The (110) face of Al5Co2Ir2Ni (space group P2/m) (film 10.6 angstroms in thickness) was studied in BEEF-vdW (remark: doubtful: it includes the strain energy of another functional's geometry), where its E_surf equals 2.57 J m-2.
In experiments on CaTiO3 (I4/mcm), the volume is 11.76 Å³/atom (298 K, diffraction). tetragonal calcium titanium trioxide perovskite was studied in PBEsol, where its volume equals 11.1 Å³ per atom.